DFT results

| formula | space group | experimental value | method | remark | result |
|---|---|---|---|---|---|
| Ir₅CuAl₄ | P4/mmm, #123 | - | SevenNet-0 (machine-learned potential) | - | shear modulus (Hill average) 38.47 GPa; Young's modulus (Hill average) 109.9 GPa; elastic constant C11 264.1 GPa; elastic constant C12 247.6 GPa; elastic constant C13 239.9 GPa; elastic constant C33 331.4 GPa |
| MgCuSiO4 | Imma | - | MACE-MPA-0 (machine-learned potential) | - | shear modulus (Hill average) 64.53 GPa; Young's modulus (Hill average) 169.2 GPa; highest zone-centre vibration of the computed cell 674.9 cm⁻¹; Poisson's ratio (Hill average) 0.311; longitudinal speed of sound in a polycrystal 7.388 km/s; transverse speed of sound in a polycrystal 3.870 km/s |
| CrSi₂ | Fddd, #70 | CrSi2 (P6222): shear modulus = 153.3 GPa (single crystal), Young's modulus = 347 GPa, Poisson's ratio = 0.18, Debye temperature = 793 K (single crystal, from elastic constants, from the single-crystal elastic constants of Nakamura) | PET-OMat-S (machine-learned potential) | - | shear modulus (Hill average) 119.5 GPa; Young's modulus (Hill average) 297.9 GPa; Poisson's ratio (Hill average) 0.246; longitudinal speed of sound in a polycrystal 8.392 km/s; transverse speed of sound in a polycrystal 4.872 km/s; elastic Debye temperature 705.2 K |
| NaHg2GaO4 | I-42m | - | GGA-PBEsol | - | shear modulus (Hill average) 14.75 GPa; Young's modulus (Hill average) 41.66 GPa; elastic constant C11 110.5 GPa; elastic constant C12 76.11 GPa; elastic constant C13 77.29 GPa; elastic constant C33 74.34 GPa |
| SrLa2Ag6 | P6/mmm | - | PET-OMAD-S (machine-learned potential) | doubtful: it relaxed to a cell whose proportions differ from the given one's by over 8% | shear modulus (Hill average) 18.85 GPa; Young's modulus (Hill average) 50.38 GPa; elastic constant C11 101.9 GPa; elastic constant C12 61.02 GPa; elastic constant C13 38.22 GPa; elastic constant C33 45.16 GPa |
| AgGeSiP3 | Cm | - | PET-MAD-S 1.6 (machine-learned potential) | - | shear modulus (Hill average) 35.05 GPa; Young's modulus (Hill average) 91.18 GPa; Poisson's ratio (Hill average) 0.301; longitudinal speed of sound in a polycrystal 5.451 km/s; transverse speed of sound in a polycrystal 2.910 km/s; elastic Debye temperature 355.6 K |
| Sc₅SiSe₄S | C2/m, #12 | - | MACE-MPA-0 (machine-learned potential) | - | shear modulus (Hill average) 47.25 GPa; Young's modulus (Hill average) 113.3 GPa; highest zone-centre vibration of the computed cell 341.2 cm⁻¹; energy of mixing from Sc5SiSe5 and Sc5SiS5 in the C2/m structure 3.485 meV/atom; Poisson's ratio (Hill average) 0.198; longitudinal speed of sound in a polycrystal 5.475 km/s |
| CuInCl₄ | I4̄, #82 | - | DFT-LDA | - | shear modulus (Hill average) 9.41 GPa; Young's modulus (Hill average) 25.42 GPa; elastic constant C11 35.71 GPa; elastic constant C12 27.28 GPa |